Calculated properties

Crystal	Symmetry	System	Functional	Remark	Result	expt.
triclinic Ag15Cd8ZnGe7BSe32	#1	-	PBEsol	-	E_form -0.24 eV atom⁻¹	-
monoclinic CoFeSi2O6	#14	-	r2SCAN+U	-	E_form -2.43 eV atom⁻¹	-
monoclinic RbGaPo2	#15	-	HSE06	-	calculated E_gap 1.84 eV	-
LaY5W4Sb2O24	P2	-	PBEsol	-	mean atomic volume 12.7 A^3/atom	-
cubic gallium bismuth antimonide (Ga15BiSb16)	#217	element: Bi	r2SCAN+rVV10, harmonic	-	RMS displacement of Bi along one axis at 298 K (r2SCAN) 0.130 Å	-
thenardite-type Cd2SiO4	-	-	HSE06	-	calculated E_g (direct) 3.33 eV; calculated E_g (with SOC) 3.22 eV; density 5.96 g/cm^3; formation energy with respect to competing phases 8 meV atom⁻¹	-
cubic yttrium tungsten nitride (YWN3)	#206	-	a learned potential, on a structure that the potential relaxed and DFT didn't	-	volume of the MLFF-optimized structure without DFT optimization 13.18 A^3/atom	-
monoclinic Sr7GdAg8SiO4(AsO4)7	#8	-	r2SCAN	-	density 5.47 g/cm^3; formation energy with respect to competing phases 48 meV atom⁻¹; E_coh 4.69 eV atom⁻¹	-
tetragonal FeCo2 intermetallic	#139	-	r2SCAN	-	E_form -0.14 eV atom⁻¹	-
V3B4	Immm	(112) surface	r2SCAN	-	surface formation energy 3.05 J m-2	-
triclinic KTl3Cr2V2Cl10F2	#1	neutral vanadium vacancy (Vac_V), V-rich	r2SCAN	-	energy of formation 1.65 eV	-
Heusler Ru2TaAl	#225	-	r2SCAN	-	density 11.73 g/cm^3; formation energy with respect to competing phases -205 meV atom⁻¹; E_coh 6.87 eV atom⁻¹	-
monoclinic potassium chromium sulfide (K2Cr3S6)	#12	-	r2SCAN	-	K_0 50 GPa	-
InGaSe2	P63mc	-	r2SCAN+rVV10	-	G 17 GPa; Young's modulus of elasticity 43 GPa	-
hexagonal vanadium molybdenum rhenium nitride (V3Mo2Re4N8)	#187	-	r2SCAN	-	mean atomic volume 9.9 A^3/atom	-
orthorhombic Cs2MgSiS4	#70	-	HSE06	-	E_form -1.36 eV atom⁻¹	-
triclinic copper titanium oxide (CuTiO3)	#2	-	r2SCAN+U	-	magnetic moment per atom 0.00 μ_B/atom	-
orthorhombic Ac3Sb2N	#62	-	r2SCAN	-	density 7.60 g/cm^3; formation energy with respect to competing phases -23 meV atom⁻¹; E_coh 4.87 eV atom⁻¹	-
Y3Ni2RhSb3	P3m1	(11-20) surface, no spin	r2SCAN	-	surface formation energy 1.26 J m-2	-
GdHf3Ti7TaO24	Pm	-	r2SCAN	-	density 6.19 g/cm^3; formation energy with respect to competing phases 49 meV atom⁻¹; E_coh 7.10 eV atom⁻¹	-
Li2O	Fm-3m	neutral Li vacancy	r2SCAN with the RPA's correction	-	formation energy of a neutral vacancy of the least electronegative element, including the random phase approximation correction 4.08 eV	-
rhombohedral Nd5NSe4	#166	(10-17) slab	r2SCAN	perhaps lowered by a distortion	surface formation energy 0.60 J m-2	-
monoclinic YZrRe2Os2 intermetallic	#12	(101) slab	r2SCAN	-	workfunction 3.89 eV	-
orthorhombic hafnium antimonide (HfSb2)	#63	(010) slab	r2SCAN+rVV10	-	surface formation energy 0.22 J m-2	-
tetragonal VW4Ge2Si	#140	-	r2SCAN	-	G 129 GPa; Young's modulus of elasticity 333 GPa	-
hexagonal strontium aluminum nitride (Sr3AlN3)	#176	(0001) slab	the study of adsorption in HSE06 (starting from r2SCAN+rVV10's structures)	-	ΔE_S* (HSE06) -1.12 eV	-
orthorhombic zirconium gallium germanide (ZrGaGe2)	#63	-	r2SCAN	-	E_form -0.44 eV atom⁻¹	-
orthorhombic gadolinium gold oxide (Gd4Au2O9)	#60	-	r2SCAN	-	E_form -2.61 eV atom⁻¹	-
cubic LiFe3Rh4 intermetallic	#229	-	r2SCAN	-	K_0 194 GPa	-
tetragonal Nb10ZnAl4 intermetallic	#136	(001) slab	r2SCAN	-	surface formation energy 2.33 J m-2	-
TiSi	Cmcm	-	r2SCAN	-	G 99 GPa; Young's modulus of elasticity 244 GPa	TiSi (Pnma): Young's modulus = 264 GPa (polycrystal, nanoindentation at 50 mN)
cubic bismuth gallium oxide (BiGaO3)	#206	-	HSE06	-	calculated E_gap 3.69 eV	-